Computed values

GeHf5N8 [I-4, no. 82] / HSE06@PBE / calculated smallest direct gap: 3.151 eV
ordered Ta0.5Nb0.5N [Amm2, no. 38], +0.5% uniaxial deformation along [100] / r2SCAN / volume: 11 Å³ per atom
ZrGeO4 [I-4m2, no. 119] / HSEsol / calculated band gap: 4.9 eV
TiTa2NbN4 [R3m], at 2 GPa / r2SCAN / volume: 10 Å³ per atom
MoWSSe3 [P3m1, no. 156] / GFN1-xTB (tight binding) (remark: doubtful: it relaxed to a cell whose proportions differ from the given one's by over 8%) / volume: 19 Å³ per atom
MnP-type FeAs [Pnma], at 5 GPa / LDA / largest spin moment on one atom: 0.806 μB [observed: FeAs (MnP type, Pnma) at ambient pressure: ordered moment = 0.5 μB (for Fe, double-helical magnetic order)]
ordered Sn0.2Si0.8C [I-4m2, no. 119] / MACE-MPA-0 (machine-learned potential) / lowest optical phonon at the zone centre (negative if imaginary): 124.9 cm⁻¹
A-La2O3 / GW (G0W0 from PBE) (remark: doubtful: the step to a band edge, which was taken from another method's bands, may not hold here) / calculated smallest direct gap: 5.304 eV [observed: La2O3 (C-form, Ia-3): optical gap = 5.6 eV (film, onset of strong absorption, UV absorption edge)]
Zn3SeTe2 [P3m1, no. 156] / LDA (remark: doubtful: it includes the strain energy of another functional's geometry) / formation energy: -0.4 eV per atom
ordered In2S1.5Te1.5 [C2/m, no. 12] / r²SCAN+rVV10 / volume: 28 Å³ per atom
Sr2HfRuO6 [P4/mmm, no. 123], P = 2.5 GPa / SevenNet-0 (machine-learned potential) / volume: 13 Å³ per atom
La3Ni2B2N3 [I4/mmm, no. 139] / r2SCAN / lattice constant a: 3.757 Å / lattice constant c: 19.88 Å / density: 7.072 g/cm³ / mean distance to the nearest neighbour: 2.038 Å / shortest distance from La to its first shell of neighbours: 2.540 Å / longest distance from La to its first shell of neighbours: 2.657 Å [observed: a = 3.73, c = 20.67 Å (diffraction), density = 6.942 g/cm³ (tetragonal, calculated from X-ray cell)]
Sm2CoGa8 [P4/mmm, no. 123] / PBE / lattice constant a: 4.287 Å / lattice constant c: 11.28 Å [observed: a = 4.264, c = 11.14 Å (Ho2CoGa8 type)]
Au2AgBi [P-6m2] / PBEsol / density of states within about 0.2 eV of the Fermi level: 0.411 states/eV per atom
ordered Sc0.5Ga0.5N [R-3m, no. 166] / PET-MAD-S 1.6 (machine-learned potential) / elastic constant C44: 91.62 GPa / Poisson's ratio (Hill average): 0.289 / longitudinal speed of sound in a polycrystal: 8.107 km/s / transverse speed of sound in a polycrystal: 4.413 km/s / elastic Debye temperature: 672.9 K
Bi2FeAlO6 [P4/mmm, no. 123], P = 3 GPa / PBE / change in volume: -1.553 %
Mn2IrCu [Pmmm, no. 47] / PBE / net magnetic moment: 0.0 μB per atom
CdBrI [P-4m2, no. 115], in the HgBrI lattice / LDA (remark: doubtful: it relaxed to a cell whose proportions differ from the given one's by over 8%) / shear modulus (Hill average): 5.30 GPa / Young's modulus (Hill average): 14.75 GPa / elastic constant C11: 41.51 GPa / elastic constant C12: 20.31 GPa / elastic constant C13: 24.22 GPa / elastic constant C33: 21.26 GPa
HfNbTi2Si4 [Pmmm] / r2SCAN / longest distance from Si to its first shell of neighbours: 2.997 Å
HfSi5Ge6 [C2, no. 5] / PBEsol / volume: 22 Å³ per atom
CsLiH4SO5 [Cm, no. 8], -3% (001) biaxial strain / PBE / volume: 13 Å³ per atom [observed: unstrained CsLiH4SO5 (Cm): volume = 12.84 Å³/atom (diffraction)]
ScPb2NbO6 [Amm2, no. 38] / PBE / formation energy: -2.3 eV per atom
alpha-SnCN2H5I3 [Amm2, no. 38], -1.5% uniaxial deformation along [010] / r2SCAN / mean electron effective mass: 0.24 electron masses
Au2SiP2 [Cmcm], at 4.5 GPa / r2SCAN / volume: 19 Å³ per atom